Calculated properties

According to rigid-ion Morse (force field), ordered Ba₀.₅Sr₀.₅O (space group R3̄m, No. 166) has an average volume per atom of 18.8 Å3/atom.

According to WC, RuIr2Co (space group C2/m) has a net spin moment of 0.31 μB per atom.

At the LDA level, FeNiO2 (space group C2/m) (+0.5% uniaxial strain along [010]) shows a maximum site-projected spin moment of 3.162 Bohr magnetons.

According to PBEsol, ordered Ge₀.₅Si₂.₅N₄ (space group Pm, No. 6) (+1.2% axial strain in the [001] direction) has an average volume per atom of 10.8 Å3/atom.

At the PBE level, AlGaAs2 (space group P-4m2) (+1.6% biaxial strain in the (001) plane) shows an E(ε) − E(0) of 3.573 meV/atom and a mean in-plane stress σ_∥ (positive = tensile) of 1.616 GPa.

According to Tersoff (force field), ordered Ge₀.₇₅Si₀.₂₅ (space group R3m, No. 160) (biaxial ε_∥ = -0.75%, (0001) plane) has an average volume per atom of 21.7 Å3/atom.

At the PBEsol level, TaInS₂ (space group P6̄m2, No. 187) (+1.5% axial strain in the [11̄00] direction) shows an average volume per atom of 20.4 Å3/atom.

At the PBE level, Ga2Al2NP3 (space group Pm) (+1.5% shear strain between [010] and [001]) shows an E(ε) − E(0) of 0.569 meV/atom and a shear stress component of 0.692 GPa.

According to PBEsol, Ti₃C₂ MXene (space group P6₃/mmc, No. 194) has an average volume per atom of 12.0 Å3/atom.

According to PBE, InAlPSb (space group R3m, No. 160) has an average volume per atom of 28.2 Å3/atom.

At the LDA (VWN) level, FeNiB (space group Ima2, No. 46) (biaxial ε_∥ = +3.6%, (001) plane) shows a theoretical band-gap energy of 0.00 eV.

At the r2SCAN level, FePtNi₆ (space group P4/mmm, No. 123) (biaxial ε_∥ = -4.5%, (001) plane) shows a N(E) within ~0.2 eV of E_F of 1.033 states/eV per atom, a DOS spin polarization near E_F of -69.30 % and a maximum site-projected spin moment of 3.057 Bohr magnetons.

At the SevenNet-l3i5 (machine-learned potential) level, silver bismuth disulfide (AgBiS₂) (space group R3̄m, No. 166) shows a lowest optical phonon frequency at Γ (imaginary shown as negative) of 48.61 1/cm.

According to r2SCAN+SOC, PbHgSTe (space group P4/mmm) has an average volume per atom of 27.8 Å3/atom.

According to SevenNet-0 (machine-learned potential), Mg₃SSe₂ (space group I4̄m2, No. 119) has an arithmetic mean of the Voigt and Reuss shear moduli of 17.96 GPa, a polycrystalline Young's modulus (Hill) of 47.94 GPa, a single-crystal elastic constant C11 of 77.31 GPa, a single-crystal elastic constant C12 of 24.45 GPa, a single-crystal elastic constant C13 of 41.35 GPa and a single-crystal elastic constant C33 of 66.39 GPa.

Measurements on ZnTe (F-43m) find a band gap of 2.26 eV. According to PBEsol, zinc telluride (ZnTe) has a theoretical smallest direct gap of 1.020 eV.

According to HSE06, MgCdSTe (space group P3m1, No. 156) (biaxial ε_∥ = +1%, (0001) plane) has a theoretical smallest direct gap of 1.556 eV.

According to LDA, ordered PbS₀.₇₅Se₀.₂₅ (space group Cmmm, No. 65) (biaxial ε_∥ = -1.5%, (001) plane) has an E(ε) − E(0) of 3.890 meV/atom and a mean in-plane stress σ_∥ (positive = tensile) of -1.752 GPa.

At the PBEsol level, TiRuNiGa (space group P4mm) shows a heat of formation of -0.56 eV/atom.

According to PBEsol, W₄GaSe₈ (space group F4̄3m, No. 216) has a theoretical density of 9.215 g/cc, a mean nearest-neighbour (NN) spacing of 2.448 angstrom, a unit-cell edge length a of 10.12 angstrom and an avg. NN distance at the W site (9 neighbors) of 2.680 angstrom.

According to PBE, a sheet of tungsten disulphide (WS₂) (under an in-plane biaxial strain of +4%) has an ionization potential (IP) of 5.49 eV.

At the PBE level, fluorite-type PtSn₂ ((001)-plane biaxial strain: -2.4%, cell clamped out of plane) (remark: without LO-TO splitting) shows a maximum zone-center phonon frequency (no LO-TO splitting) of 152 1/cm.

At the PBE level, SrIn₂Ag (space group P4/mmm, No. 123) (-1.5% axial strain in the [100] direction) (remark: doubtful) shows an E(ε) − E(0) of 0.879 meV/atom.

At the PBE0@PBE level, RbLiTa₂O₆ (space group Fm3̄m, No. 225) (under 2.5 GPa pressure) shows a theoretical band-gap energy of 4.68 eV.

According to PBE, EuCo2Al9 (space group P6/mmm) (at 15 GPa) has a volumetric change of -12.42 %.

Experimentally, Li3SbNi2O6 (C2/m) has an ordered moment of 1.62 μB (for Ni, low-temperature neutron powder diffraction). According to HSEsol, Li₃SbNi₂O₆ (space group C2/m, No. 12) (C2/m-type order, 56% pairs of dissimilar atoms) has a maximum site-projected spin moment of 1.687 Bohr magnetons.

When unstrained CdBr2 (R-3m) is measured, the band gap is 4.5 eV. According to PBE+D3(BJ), CdBr2 (space group R-3m) (on the lattice of CdCl2) has a theoretical smallest direct gap of 2.975 eV.

In experiments on unstrained MoSi2 (I4/mmm), the volume is 13.42 Å³/atom (diffraction). At the TPSS level, α-MoSi2 (space group I4/mmm) (+2.4% uniaxial strain along [001]) shows an average volume per atom of 13.6 Å3/atom.

At the PBE level, NaCaAsO₄ (space group Pnma, No. 62) (biaxial ε_∥ = +4.5%, (001) plane) shows a mean in-plane stress σ_∥ (positive = tensile) of 4.517 GPa.

When ScP (Fm-3m) at ambient pressure is measured, the volume is 18.74 Å³/atom (diffraction). According to PBE, B1 scandium phosphide (under 8 GPa pressure) has an average volume per atom of 17.5 Å3/atom.

At the PBEsol level, Nb₃VSe₆ (space group P6₃22, No. 182) (+1.5% axial strain in the [11̄00] direction) shows a N(E) within ~0.4 eV of E_F of 0.209 states/eV per atom, a DOS spin polarization near E_F of 61.89 %, a maximum site-projected spin moment of 1.750 Bohr magnetons, an E(ε) − E(0) of 1.966 meV/atom and a uniaxial stress (tension positive) of 2.278 GPa.

According to RPBE, CdBeSSe (space group P3m1, No. 156) (remark: doubtful) has a lowest optical phonon frequency at Γ (imaginary shown as negative) of 74.57 1/cm.